Benchmark for B2C18O4F12 (P21/c)

Volume: measured: 11.63 Å³/atom (291 K, diffraction) | calculated: r2SCAN+rVV10 10.86 Å³/atom; r2SCAN 11.75 Å³/atom